We ran DFT (PBEsol) on CsK2ScP2O8 (No. 164) (-2.4% [11-20] uniaxial strain) and found that its static dielectric constant κ is 10.2.

We ran r²SCAN+D3(BJ)-ATM on Sc2ZnO4 (R3m) and found that its static dielectric constant κ is 19.0.

When Cd2SnSiP4 (I-4) (+2.4% biaxial strain in the (110) plane) is calculated with DFT (PBEsol) (remark: doubtful), the static dielectric constant κ is 15.3.

When ordered Sr0.5Ca0.5BiO3 (No. 146) is calculated with r²SCAN+D3(BJ)-ATM, the static dielectric constant κ is 21.0.

We ran DFT (PBEsol) on Mg2Zn4SSe2Te3 (Pm) (remark: doubtful) and found that its static dielectric constant κ is 10.1.

When Li2O (lithium oxide) (No. 136) ((110) plane strained biaxially by -2.4%) is calculated with r2SCAN meta-GGA, the static dielectric constant κ is 7.0. When unstrained Li2O (Fm-3m) is measured, the static permittivity is 8.8 (polycrystal, 298 K).

When ordered MgAl0.5In1.5Se4 (No. 166) is calculated with r2SCAN meta-GGA, the static dielectric constant κ is 12.6.

We ran DFT (PBEsol) on InSbO3 (No. 160) (pressurized to 1.5 GPa) and found that its static dielectric constant κ is 10.3.

We ran r2SCAN meta-GGA on Zn2PAt (No. 122) and found that its static dielectric constant κ is 13.3.

When Cs2AgRhCl6 (cesium silver rhodium chloride) (No. 164) is calculated with r2SCAN meta-GGA, the static dielectric constant κ is 6.5.

When thortveitite-type In2Si2O7 (-2.4% [010] uniaxial strain) is calculated with r2SCAN meta-GGA, the static dielectric constant κ is 8.7.

When Ba2YTaO6 (barium yttrium tantalum oxide) (No. 12) is calculated with DFT (PBEsol), the static dielectric constant κ is 37.0. In experiments on Ba2YTaO6 (Fm-3m), the static permittivity is 37.3 (ceramic, microwave frequency).

We ran N12 on NaAlSe2 (sodium aluminum selenide) (No. 122) and found that its static dielectric constant κ is 8.0.

We ran r²SCAN+D3(BJ) on CdP2 (cadmium phosphide) (No. 33) and found that its static dielectric constant κ is 10.5.

We ran DFT-LDA on Na2LiTlI4 (Cmmm) and found that its static dielectric constant κ is 11.9.

We ran r²SCAN+D3(BJ)-ATM on Gd2S3-type Sc2O3 (Pnma) and found that its static dielectric constant κ is 28.5. Experimentally, Sc2O3 (Ia-3) has a static permittivity of 14.